Computed values

* Ti2RhCu (P4mm, no. 99): PET-OMat-S (machine-learned potential) bulk modulus 145 GPa
* Ni3Sn2Te2 (R-3m, no. 166): DFT (PBEsol) bulk modulus 80 GPa
* Pb4Te3S (Pm-3m, no. 221): DFT (PBEsol) bulk modulus 48 GPa
* CaZnC2O6 (R-3, no. 148): PET-OMAD-S (machine-learned potential) bulk modulus 97 GPa
* 2H-SiC (P63mc, no. 186), at 4 GPa: DFT (PBEsol) bulk modulus 238 GPa [experiment: SiC (cubic, F-43m) at ambient pressure: bulk modulus 225 GPa]
* half-Heusler TiNiSn: DFT (PBEsol) bulk modulus 138 GPa [experiment: bulk modulus 124.9 GPa]
* SrLiP (P63/mmc, no. 194): DFT (PBEsol) bulk modulus 48 GPa
* TiRuAgGa (I-4m2, no. 119), on the lattice of TiRuAgAl: PET-MAD-S 1.6 (machine-learned potential) bulk modulus 160 GPa
* HfZr2C3 (I4/mmm, no. 139): DFT (PBEsol) bulk modulus 242 GPa
* ScAlN2 (R-3m, no. 166): DFT (PBEsol) bulk modulus 233 GPa
* NbO (Pm-3m, no. 221): DFT (PBEsol) bulk modulus 265 GPa
* Cs4ICl3 (Im-3m, no. 229): DFT (LDA) bulk modulus 21 GPa
* TaMo2CN2 (P-6m2, no. 187): DFT (PBEsol) bulk modulus 372 GPa
* wurtzite BeSe: DFT (PBEsol) bulk modulus 80 GPa [experiment: BeSe (zinc blende (B3), F-43m): bulk modulus 92.2 GPa (powder, 300 K)]
* fcc Rh: DFT (PBEsol) bulk modulus 297 GPa [experiment: bulk modulus 270.4 GPa (300 K)]
* 2H-SnS2 (P-3m1): PBE+D3(BJ) bulk modulus 36 GPa [experiment: bulk modulus 27.9 GPa]
* Ta2VMoC2 (P3m1): DFT (PBEsol) bulk modulus 262 GPa
* HfTiGe2Si2 (F222): PET-MAD-S 1.6 (machine-learned potential) bulk modulus 117 GPa
* beta-brass (ZnCu) (Pm-3m): DFT (PBEsol) bulk modulus 137 GPa [experiment: bulk modulus 116.1 GPa (298 K, adiabatic, from single-crystal elastic constants, ultrasonic)]
* TaVC2 (P-6m2): DFT (PBEsol) bulk modulus 259 GPa
* rock-salt ScAs: DFT (PBEsol) bulk modulus 93 GPa
* LiBGeSe4 (I-4, no. 82): PET-OMat-S+D3(BJ) (machine-learned potential) bulk modulus 36 GPa
* Cu2SiO3 (Cmc21): DFT (PBEsol) bulk modulus 66 GPa
* ZnSiN2 (P3m1): DFT (PBEsol) bulk modulus 186 GPa
* B4P3N (Cm, no. 8): DFT (PBEsol) bulk modulus 191 GPa
* InGa3Sb4 (P-43m): DFT (PBEsol) bulk modulus 49 GPa
* chalcopyrite CdGeP2 (I-42d, no. 122): DFT (PBEsol) bulk modulus 73 GPa
* Be4Te3S (P-43m, no. 215): DFT (PBEsol) bulk modulus 67 GPa
* bcc Na: DFT (r2SCAN) bulk modulus 8 GPa [experiment: bulk modulus 6.8 GPa (experimental value quoted from Kittel's table)]
* Al4Sb3As (R3m): DFT (PBE) bulk modulus 52 GPa
* Li2PtSb (F-43m, no. 216): DFT (PBEsol) bulk modulus 90 GPa
* L12 AgPt3 (Pm-3m): PET-OMAD-S (machine-learned potential) bulk modulus 219 GPa